{"formula": "IrNi5", "sg": "Cmmm", "xc": "r²SCAN", "net magnetization [μB per atom]": 0.79}
{"formula": "C3Nb4", "sg": "I4/mmm", "xc": "r²SCAN", "theoretical density [g/cm³]": 7.643, "average distance from each atom to its closest neighbor [angstrom]": 2.174, "lattice parameter a [angstrom]": 4.455, "lattice constant c [angstrom]": 8.925, "mean first-shell distance at the Nb site [angstrom]": 2.216}
{"formula": "Y2RuMg", "sg": "P4/mmm", "xc": "GGA-PBEsol", "elastic Debye temperature θ_D [K]": 256.6}
{"formula": "F6KNaTi", "sg": "P312", "case": "+3% biaxial strain in (10-10), no Poisson relaxation", "xc": "HSE", "theoretical direct band gap [eV]": 7.270}
{"formula": "TeZr5", "sg": "Cmmm", "case": "under 8 GPa pressure", "xc": "optB88-vdW", "density of electronic states g(E) within roughly 0.2 eV on either side of the Fermi level [states/eV per atom]": 1.170}
{"formula": "MoPt3Zn2", "sg": "P4/mmm", "xc": "HSEsol", "theoretical bandgap [eV]": 0.00}
{"formula": "Cd2MgS4Zn", "sg": "P3m1", "xc": "LDA", "remark": "doubtful: it includes the strain energy of another functional's geometry", "formation energy per atom [eV atom⁻¹]": -0.91}
{"formula": "SnSrTe2", "sg": "R-3m", "xc": "HSE", "formation energy per atom [eV atom⁻¹]": -1.06}
{"formula": "SZn", "sg": "P3m1", "case": "ε_biax = +0.8% in the (0001) plane", "xc": "GGA-PBEsol", "theoretical direct band gap [eV]": 2.076, "experiment": "unstrained SZn (zinc blende, F-43m): band gap = 3.68 eV (direct, bulk)"}
{"formula": "elpasolite AlCs2F6K", "xc": "GGA-PBEsol", "theoretical bandgap [eV]": 6.97}
{"formula": "In5AlAs2Sb4", "sg": "P3m1", "xc": "r²SCAN", "lowest Γ-point phonon frequency excluding acoustic modes (imaginary reported as negative) [cm-1]": 24.79}
{"formula": "CsLiZnF6", "sg": "P312", "xc": "r²SCAN", "formation energy per atom [eV atom⁻¹]": -2.16}
{"formula": "FeGaO3", "sg": "P63/mmc", "xc": "HSE", "remark": "not the ground state", "net magnetization [μB per atom]": 1.00, "experiment": "FeGaO3 (orthorhombic Pc2_1n, Pna21): saturation moment per atom = 0.09 μB (ceramic, 5 K, vibrating sample magnetometry)"}
{"formula": "A15-type GeV3", "case": "-1.5% [001] uniaxial strain, lateral dimensions fixed", "xc": "GGA-PBEsol", "lowest Γ-point phonon frequency excluding acoustic modes (imaginary reported as negative) [cm-1]": 116.5}
{"formula": "Ru5Ti", "sg": "P-62m", "xc": "WC", "density of electronic states g(E) within roughly 0.2 eV on either side of the Fermi level [states/eV per atom]": 1.241}
{"formula": "Sc2O2S", "sg": "P-3m1", "xc": "r²SCAN", "formation energy per atom [eV atom⁻¹]": -3.36, "experiment": "Sc2O2S (hexagonal, P63/mmc): formation enthalpy = -1828 kJ/mol (298 K)"}
{"formula": "N4Ti3W", "sg": "P3m1", "xc": "AM05", "remark": "doubtful: it includes the strain energy of another functional's geometry", "formation energy per atom [eV atom⁻¹]": -1.05}
{"formula": "Al2InN6Y3", "sg": "C2/m", "xc": "r2SCAN0", "theoretical direct band gap [eV]": 3.580}
{"formula": "AlMgNiRu", "sg": "F-43m", "xc": "GGA-PBEsol", "lowest Γ-point phonon frequency excluding acoustic modes (imaginary reported as negative) [cm-1]": 196.3, "total EPC strength λ": 0.122, "electron mean free path (EMFP) at 300 K [nm]": 22.67}
{"formula": "Li3AuCl4", "sg": "R3m", "xc": "r²SCAN", "lowest Γ-point phonon frequency excluding acoustic modes (imaginary reported as negative) [cm-1]": -68.74}
{"formula": "Mo2PtTi3", "sg": "P4/mmm", "case": "under 4 GPa pressure", "xc": "HSE", "remark": "without LO-TO splitting", "top zone-centre optical mode [cm-1]": 306}
{"formula": "COSe", "sg": "R3m", "case": "on the lattice of COS", "xc": "DSH", "theoretical direct band gap [eV]": 7.099}
{"formula": "CdHg2Te4Zn", "sg": "I-4", "xc": "DD-RSH-CAM", "theoretical bandgap [eV]": 0.89}
{"formula": "Zr4MgSn", "sg": "I422", "xc": "LDA", "remark": "doubtful: it includes the strain energy of another functional's geometry", "formation energy per atom [eV atom⁻¹]": -0.13}
{"formula": "FO2PbSb", "sg": "P21/m", "xc": "rVV10", "bulk elastic modulus [GPa]": 28}
{"formula": "Cd2S2Se3Zn3", "sg": "Imm2", "case": "ε_biax = +1% in the (001) plane", "xc": "LDA", "theoretical bandgap [eV]": 0.76}
{"formula": "AgInTe3Zr", "sg": "P21/m", "xc": "HSE", "theoretical bandgap [eV]": 0.38}
{"formula": "C4SiTaZr2", "sg": "P3m1", "xc": "HSE", "density of electronic states g(E) within roughly 0.2 eV on either side of the Fermi level [states/eV per atom]": 0.370, "Hill shear modulus [GPa]": 58.79, "VRH Young's modulus [GPa]": 158.4, "c11 [GPa]": 268.4, "c12 [GPa]": 118.0, "c13 [GPa]": 119.5}
{"formula": "MgSSe3Sn3", "sg": "R3m", "xc": "r²SCAN", "formation energy per atom [eV atom⁻¹]": -0.64}
{"formula": "MgCdSn2P4", "sg": "I-4", "xc": "CAM-B3LYP", "theoretical bandgap [eV]": 4.08}
{"formula": "Ga3InS2Te2", "sg": "P3m1", "xc": "HSE06+D3(BJ)", "theoretical direct band gap [eV]": 0.685, "directionally averaged hole effective mass (harmonic mean) [mₑ]": 0.294}
{"formula": "AsAu3KNa2Sb", "sg": "R3m", "xc": "PET-OMAD-S (machine-learned potential)", "S-wave velocity of the polycrystalline material [km s⁻¹]": 1.310, "elastic Debye temperature θ_D [K]": 150.2}